DFT results

formula; space group; case; method; remark; result; experimental value
lutetium disilicate(010) surface; P2_1/c, #14; 5.3-Å-thick slab; HISS; -; calculated energy band gap 5.9 eV; bulk Lu2Si2O7 (C2/m): optical gap 7.15 eV (10 K, exciton peak in synchrotron VUV luminescence excitation)
YIr2P2; P4/nmm, #129; -; DFT-PBEsol; -; lowest zone-center optical phonon frequency (negative if imaginary) 68.60 cm^-1; -
LaYRu2Si2; P4mm, #99; zirconium atom occupying an yttrium lattice site (Zr_{Y}), site fraction 1/4; DFT-HSE06; doubtful: it includes the strain energy of another functional's geometry; ΔE_sub 0.4 eV; -
Pt2CuAl3; P-4m2; Sn substituting for Al (next to 4 Pt), 1 in 12; DFT-r2SCAN; -; density of electronic states g(E) within roughly 0.4 eV on either side of the Fermi level 0.375 states/eV per atom; -
Ba2Au4AgSi3; C222, #21; germanium atom occupying a silicon lattice site (Ge_{Si}) (5-fold site), site fraction 1/9; DFT-r2SCAN; -; "cell parameter a 6.549 Å; unit-cell parameter b 6.530 Å; unit cell dimension c 10.35 Å; average distance from the impurity site to the 5 nearest atoms 2.755 Å; relative variation of the volume per atom 0.695 %"; -
Hf2TiTe6; -; neutral tellurium monovacancy (V_{Te}) (next to 3 Hf) in a sheet, pure-element reservoirs, 27-atom supercell; DFT-r2SCAN; -; formation energy 2.7 eV; -
SnGe5SSe5; Pm, #6; neutral germanium-on-selenium antisite defect (Ge_{Se}) (site 3 of 5), 24-atom host supercell; DFT-HSE06; -; calculated E_LUMO − E_HOMO 0.000 eV; -
KAuTe; P63/mmc; Sb substituting for Te, 1 in 8; DFT-HSE06; -; calculated E_LUMO − E_HOMO 0.000 eV; -
Ti5FeN6(010) surface; C2/m, #12; 13.4-Å-thick slab; MACE-MPA-0 (machine-learned potential); not the ground state; surface energy per unit area 2.3 J/m2; -
K2MgSnTe4; I-42m, #121; neutral magnesium monovacancy (V_{Mg}), 32-atom host supercell; HSEsol; doubtful; total spin magnetic moment of the cell 2 μB; -
Ag2CdGeSe2Te2; Fmm2; (110) surface, 15.3 Å film; DFT-HSE06; -; calculated energy band gap 1.5 eV; -
Sc3PdCu8; P3m1; neutral Pd-on-Sc antisite (next to 12 Cu and 4 Sc), 36-atom cell, from the pure elements; DFT-HSE06; doubtful: it includes the strain energy of another functional's geometry; formation energy -1.0 eV; -
SnGe4SiN8; I-4; In substituting for Ge, 1 in 8; DFT-PBEsol; -; "total spin magnetic moment of the cell 1 μB; maximum local spin moment 0.237 μB"; -
indium tribromide; C2/m, #12; -; DD-r2SCANH; -; calculated energy band gap 4.9 eV; -
palmierite-type Ba3Nb2O8; -; -; DD-r2SCANH+SOC; -; "calculated largest spacing between adjacent energy levels near the Fermi level 7.526 eV; calculated E_LUMO − E_HOMO 7.526 eV"; -
dicalcium germanate; Fddd, #70; -; AM05; -; "calculated largest spacing between adjacent energy levels near the Fermi level 3.767 eV; calculated E_LUMO − E_HOMO 3.767 eV"; -